Simulation summary

| formula | space group | method | superconducting Tc within the isotropic approximation to Eliashberg theory [K] | experiment |
|---|---|---|---|---|
| TiSnTe | P4/nmm | isotropic Eliashberg theory in PBEsol | 0.0 | - |
| SrPdSi3 | I4mm | isotropic Eliashberg theory in PBEsol | 1.3 | - |
| LaRhSbO | P4/nmm | isotropic Eliashberg theory in PBEsol | 0.0 | - |
| ZrCu5 | F-43m | isotropic Eliashberg theory in PBEsol | 0.9 | - |
| ErNb4C5 | R-3m | isotropic Eliashberg theory in PBEsol | 9.8 | - |
| MoGaGe | Fdd2 | isotropic Eliashberg theory in PBEsol | 0.1 | - |
| Sc2TcRh | Fm-3m | isotropic Eliashberg theory in PBEsol | 0.6 | - |
| ZrHg3 | Pm-3m | isotropic Eliashberg theory in PBEsol | 0.9 | superconducting temperature 3.28 K |
| TiTa6W | R3m | isotropic Eliashberg theory in PBEsol | 7.9 | - |
| LuCuSn | P63mc | isotropic Eliashberg theory in PBEsol | 0.0 | - |
| YRe2 | Fd-3m | isotropic Eliashberg theory in PBEsol | 6.8 | YRe2 (Laves, P63/mmc): superconducting temperature 1.8 K |
| BaCd2 | Imma | isotropic Eliashberg theory in PBEsol | 0.1 | - |
| SrAuGeH | P3m1 | isotropic Eliashberg theory in PBEsol | 0.2 | - |
| Ti3MoC4 | Pm-3m | isotropic Eliashberg theory in PBEsol | 8.0 | - |
| LiPtTe | F-43m | isotropic Eliashberg theory in PBEsol | 1.7 | - |
| Lu2Hf2TaAg3 | P4/mmm | isotropic Eliashberg theory in PBEsol | 1.8 | - |
| 1T-rhodium ditelluride | P-3m1 | isotropic Eliashberg theory in r²SCAN | 4.0 | RhTe2 (phase not stated): superconducting temperature 1.51 K |
| LaZn2 | Imma | isotropic Eliashberg theory in PBEsol | 3.9 | - |
| Pt2CuB | Cmcm | isotropic Eliashberg theory in r²SCAN | 0.0 | - |
| C11b niobium disilicide | I4/mmm | isotropic Eliashberg theory in PBEsol | 0.0 | NbSi2 (P6222): superconducting temperature 0.13 K |
| Nb2CH | P3m1 | isotropic Eliashberg theory in PBEsol | 0.0 | - |
| Lu2NH2 | P-3m1 | isotropic Eliashberg theory in PBEsol | 0.0 | - |
| Ti3TlC | Pm-3m | isotropic Eliashberg theory in PBEsol | 0.0 | - |
| hafnium indium carbide MAX phase | P63/mmc | isotropic Eliashberg theory in PBEsol | 0.0 | - |
| YZr2As3 | P-3m1 | isotropic Eliashberg theory in PBEsol | 0.5 | - |
| SrPt3P | P4mm | isotropic Eliashberg theory in PBEsol | 5.3 | SrPt3P (antiperovskite-based tetragonal, P4/nmm): superconducting temperature 8.4 K |
| LuYAg2 | Fm-3m | isotropic Eliashberg theory in PBEsol | 0.0 | - |
| NaPdH3 | Pm-3m | isotropic Eliashberg theory in r²SCAN | 0.2 | - |
| CaHgPb6 | Fm-3m | isotropic Eliashberg theory in PBEsol | 1.8 | - |
| ThAuSi | P-6m2 | isotropic Eliashberg theory in PBEsol | 7.7 | - |
| anatase iridium oxide | I41/amd | isotropic Eliashberg theory in PBEsol | 0.3 | - |
| Zr2Cu | I4/mcm | isotropic Eliashberg theory in PBEsol | 15.1 | Zr2Cu (I4/mmm): superconducting temperature 1 K |